Computed values

optPBE-vdW gives the (010) facet of Sr4Cu2Al3 (#12) (slab thickness = 8.0 Å) a calculated band gap of 0.00 eV.

GGA-PBEsol gives MgCd2STe2 (#156) a calculated band gap of 0.44 eV.

HSE06 hybrid DFT gives the (110) facet of IrRhIn2 (#225) (slab thickness = 11.3 Å) a calculated band gap of 0.00 eV.

GGA-PBEsol gives the (001) facet of NiTi (#62) (slab thickness = 10.1 Å) a calculated band gap of 0.00 eV. In experiments on bulk NiTi (phase not stated), the band gap is 0 eV (metallic, no gap).

vdW-DF predicts that the (110) facet of RbScO2 (#122) (slab thickness = 10.5 Å) has a calculated band gap of 2.72 eV.

HSE06 hybrid DFT gives CaAgCu2Ni2 (Imm2) a calculated band gap of 0.00 eV.

HSE06 hybrid DFT gives Y3Au3Ag3In2Ga (Imm2) a calculated band gap of 0.00 eV.

GGA-PBEsol gives MgCd3Zn2Te6 (Cm) a calculated band gap of 0.94 eV.

HISS predicts that the (11-20) facet of CaYSeS (#160) (slab thickness = 7.9 Å) has a calculated band gap of 0.00 eV.

HSE06 hybrid DFT predicts that the (001) facet of Ti2NbCo3 (#74) (slab thickness = 5.9 Å) has a calculated band gap of 0.00 eV.

HISS gives MgHfIr2 (P4/mmm) a calculated band gap of 0.00 eV.

HSE06 hybrid DFT gives ZrTi6Ge4 (#166) a calculated band gap of 0.00 eV.

r2SCAN meta-GGA gives the (11-20) surface of AgInSeTe (R3m) (4.4 Å film) a calculated band gap of 2.06 eV.

r2SCAN meta-GGA predicts that the (111) surface of PdZn3 (Pm-3m) (6.6 Å film) has a calculated band gap of 0.00 eV.

HSE12s gives Zr4Ta4Rh (#139) a calculated band gap of 0.00 eV.

WC predicts that the (0001) surface of Rh2Pd (P-3m1) (13.2 Å film) has a calculated band gap of 0.00 eV.

r2SCAN meta-GGA gives a (001) film of NbNi3 (about 14 Å thick) a calculated band gap of 0.00 eV.

HSE06 hybrid DFT gives the (110) surface of Mo2C (Pbcn) (11.1 Å film) a calculated band gap of 0.00 eV. In the lab, bulk Mo2C (Pbcn) shows a band gap of 0 eV (a metal, no gap).

GLLB-SC gives Ba4CaMg3Ge4 (Pm) a calculated band gap of 0.53 eV.

GGA-PBEsol predicts that the (001) facet of Ti5Ru6As (#71) (slab thickness = 6.4 Å) has a calculated band gap of 0.00 eV.

WC gives Ba2SO (#58) a calculated band gap of 2.07 eV.

HISS gives the (100) surface of Ag2GaBS4 (I-4) (5.5 Å film) a calculated band gap of 3.02 eV.

r2SCAN meta-GGA gives the (111) facet of CaTl3 (#221) (slab thickness = 11.0 Å) a calculated band gap of 0.00 eV. Experiment gives bulk CaTl3 (Pm-3m) a band gap of 0 eV (a metal, no gap).

HSE06 hybrid DFT gives the (11-20) facet of Cs4ZnAs2 (#166) (slab thickness = 15.4 Å) a calculated band gap of 0.90 eV.